crystal & symmetry & case & functional & remark & result & experiment \\
\hline
InNi2Ga & P4/mmm & - & r²SCAN+rVV10 & - & mean density of states in a window of roughly ±0.2 eV centred on E_F 0.418 states/eV per atom; average band velocity magnitude at E_F 6.705 10⁵ m/s & - \\
Sc₂YAlN₄ & P3m1 & - & TASK & - & electron effective mass 0.41 m₀ & - \\
Ca₃Ag₂Ga & P4/mmm & - & LDA & - & mean density of states in a window of roughly ±0.2 eV centred on E_F 0.591 states/eV per atom & - \\
Ra2SrCaBr8 & C2/m & - & GGA-PBEsol & - & speed of sound (shear waves, polycrystal) 1.192 km/s; Debye temperature from elastic constants 122.8 K & - \\
Sc₂Co₃Ir & R3̄m & - & SevenNet-l3i5 (machine-learned potential) & - & softest optical mode frequency at q = 0 (negative if unstable) 71.97 1/cm & - \\
Cd₄SSeTe₂ & R3m & +1% equibiaxial strain in (0001) & r²SCAN & without LO-TO splitting & highest-frequency Γ mode without LO–TO splitting 266 1/cm & - \\
monoclinic ZrO₂ & P2₁/c & - & GGA-PBEsol & - & volume 12 A^3/atom & volume 11.72 Å³/atom (diffraction) \\
LiTlMoF₆ & P312 & - & GGA-PBEsol & - & E_form -2.4 eV/atom & - \\
Zn₂Cu & P4/nmm & -2.4% equibiaxial strain in (001) & PET-OMat-S (machine-learned potential) & - & E_strain 1.026 meV/atom; mean in-plane stress σ_∥ (positive = tensile) -0.428 GPa & - \\
NaLiSrBr₄ & Cm & 3 GPa & PET-OMAD-S (machine-learned potential) & without LO-TO splitting & highest-frequency Γ mode without LO–TO splitting 275 1/cm & - \\
WIr & I41/amd & - & r²SCAN & - & mass density 20.86 g/cc; mean nearest-neighbour distance 2.760 Å; cell length a 3.904 Å; c 7.858 Å; average distance from the W site to its 12 nearest neighbors 2.766 Å & - \\
ZrTeHI & R3m & - & BEEF-vdW & - & volume 25 A^3/atom & - \\
WRu₃ & P4/mmm & - & PET-MAD-S 1.6 (machine-learned potential) & - & softest optical mode frequency at q = 0 (negative if unstable) 87.80 1/cm & - \\
La₃Y₃Bi₃Te₂Se & Cm & - & r²SCAN+D3(BJ)-ATM & - & computed VBM–CBM gap 0.0 eV & - \\
Ti₃Ge & I4/mmm & - & r²SCAN & - & in-plane ρλ product 11.68 10⁻¹⁶ Ω m²; ρ_0 × λ (∥ c) 13.82 10⁻¹⁶ Ω m² & - \\
HfSnSSe₃ & P3m1 & 2 GPa & TASK & - & computed minimum direct band gap 2.114 eV & - \\
K2CdSnS4 & I-42m & at 6 GPa & r²SCAN & without LO-TO splitting & highest-frequency Γ mode without LO–TO splitting 379 1/cm & - \\
Sr₂ScTaO₆ & P4/mmm & - & LDA & - & volume 13 A^3/atom & - \\
SrMgZn₅ & I4̄m2 & - & PET-MAD-S 1.6 (machine-learned potential) & - & E_form -0.2 eV/atom & - \\
LaAg₃AuIn & R3m & - & GGA-PBEsol & doubtful: the gap is so narrow that the bands may be crossed or inverted & computed VBM–CBM gap 0.1 eV & - \\
rutile SnO₂ & P4₂/mnm & -0.75% equibiaxial strain in (100) & rigid-ion Morse (force field) & - & E_strain 1.377 meV/atom; mean in-plane stress σ_∥ (positive = tensile) -2.477 GPa & - \\
Na2ScInCl6 & R3 & - & HSE06 & - & computed VBM–CBM gap 4.0 eV & - \\
Ta₂GeC & P6₃/mmc & - & OFR2 & - & volume 14 A^3/atom & - \\
RbK₄CuO₂S & P4/mmm & - & r²SCAN & - & mass density 2.514 g/cc; mean nearest-neighbour distance 2.454 Å; cell length a 5.204 Å; c 9.010 Å; average distance from the S site to its 12 nearest neighbors 3.532 Å & - \\